potassium zinc arsenide (KZn4As3) in P4/mmm was studied in PBEsol, where its calculated minimum direct band gap equals 0.306 eV.
hafnium tin oxide (HfSnO4) in Pmma (biaxial ε∥ = -4.5%, (100) plane) was studied in r2SCAN+D3(BJ)-ATM, where its calculated minimum direct band gap equals 4.025 eV.
Within PBEsol, ordered Na0.5Li0.5H in P4/mmm (biaxial ε∥ = +1%, (001) plane) is found to have a calculated minimum direct band gap of 3.724 eV.
LiInSeTe in I212121 (+0.75% biaxial strain in the (001) plane) was studied in AM05, where its calculated minimum direct band gap equals 1.518 eV.
PbZnSe2 in P3m1 was studied in HSE06@PBE, where its calculated minimum direct band gap equals 1.875 eV.
Within HSE06, LiTaO3 in Cmcm (-3% biaxial strain in the (100) plane) is found to have a calculated minimum direct band gap of 5.437 eV. As measured, unstrained LiTaO3 (R3c) has a smallest direct gap of 4.9 eV (298 K).
Within PBE0@PBE, GeSi2N4 in Pm (biaxial ε∥ = -1.2%, (100) plane) is found to have a calculated minimum direct band gap of 6.017 eV.
Within r2SCAN+rVV10, tantalum oxide (Ta2O5) in Cmmm is found to have a calculated minimum direct band gap of 3.275 eV. Measurements on Ta2O5 (Amm2) find a band gap of 4.0 eV (powder, diffuse reflectance).
Ru4GeSi3 in R3 (+4.5% uniaxial strain along [0001], other dimensions held) was studied in PBEsol (remark: doubtful: the gap is so narrow that the bands may be crossed or inverted), where its calculated minimum direct band gap equals 0.184 eV.
rock-salt BaSe in Fm-3m was studied in PBE, where its calculated minimum direct band gap equals 2.203 eV. In the lab, it shows a smallest direct gap of 3.66 eV (NaCl type, single crystal, 2 K, direct gap at X point).
magnesium cadmium zinc oxide (Mg2CdZnO4) in Pm (sheared by +3.38% between the [001] and [010] axes) was studied in PBEsol, where its calculated minimum direct band gap equals 1.065 eV.
Zn2SnGeO6 in R3 (biaxial ε∥ = -1.5%, (0001) plane) was studied in HSE06@PBE, where its calculated minimum direct band gap equals 2.998 eV.
Ga4TeSe2S in P3m1 was studied in revPBE, where its calculated minimum direct band gap equals 0.439 eV.
Within r2SCAN, lanthanum yttrium oxide (LaY5O9) in Cm (+1.6% (001) biaxial strain, out-of-plane dimension fixed) is found to have a calculated minimum direct band gap of 4.457 eV.
YScIn2Al2N6 in P3m1 was studied in LDA, where its calculated minimum direct band gap equals 1.850 eV.
WZ AlAs (lattice parameters set to GaAs values) was studied in PBE, where its calculated minimum direct band gap equals 1.826 eV. Experimentally, unstrained AlAs (F-43m) has a smallest direct gap of 3.1 eV.
K3TaO8 in I-42m (+1.6% biaxial strain in the (001) plane, other dimensions held) was studied in PBE0@PBE, where its calculated minimum direct band gap equals 6.439 eV.
lead tin titanium oxide (Pb2SnTiO6) in P4/mmm was studied in r2SCAN, where its calculated minimum direct band gap equals 2.174 eV.
Cs2SiF6 in Fm-3m was studied in BLYP, where its calculated minimum direct band gap equals 7.370 eV.
Within PBE+D3, ordered GaP0.75As0.25 in Cm is found to have a calculated minimum direct band gap of 1.451 eV.
Within GFN1-xTB (tight binding), hexagonal BN (+2% [11-20] uniaxial strain) is found to have a calculated minimum direct band gap of 3.291 eV. When BN (hexagonal (layered), P63/mmc) is measured, the smallest direct gap is 6.42 eV (film, 300 K, photocurrent excitation spectroscopy).
Within PBE, lanthanum yttrium aluminum oxide (La2YAl3O9) in Cmmm (biaxial ε∥ = -1.6%, (001) plane) is found to have a calculated minimum direct band gap of 3.297 eV.
PbLaAlO4 in I4mm was studied in GW (G₀W₀@PBE), where its calculated minimum direct band gap equals 4.257 eV.
Within GW (G₀W₀@PBE), ordered CsBr0.5I0.5 in P4/mmm is found to have a calculated minimum direct band gap of 5.845 eV.
Within HSE06@PBE, ordered Ge0.5Si0.5O2 in Cmmm (uniaxial ε_[100] = +2%, ε⊥ = 0) is found to have a calculated minimum direct band gap of 4.831 eV.
Within PBE, ordered Cd0.25Zn0.75S in P3m1 is found to have a calculated minimum direct band gap of 1.631 eV. Experiment gives Cd0.25Zn0.75S (alloy, P63mc) a band gap of 3.2 eV (film, optical absorption).
Within r2SCAN, scandium indium oxide (ScInO3) in I4/mcm is found to have a calculated minimum direct band gap of 1.701 eV.
Within HSE06@PBE, cubic Rb2SnBr6 is found to have a calculated minimum direct band gap of 2.210 eV.
Within PBEsol, CSi9 in I-4 is found to have a calculated minimum direct band gap of 0.983 eV.
GeSi3O8 in C2 (+2.4% biaxial strain in the (001) plane, other dimensions held) was studied in HSE06@PBE, where its calculated minimum direct band gap equals 6.748 eV.
Within PBE+D3(BJ), bayerite (H3AlO3) (biaxial ε∥ = -1%, (100) plane) is found to have a calculated minimum direct band gap of 5.699 eV.
Within PBE0@PBE, ordered Ge0.2Si0.8C in P3m1 is found to have a calculated minimum direct band gap of 4.548 eV.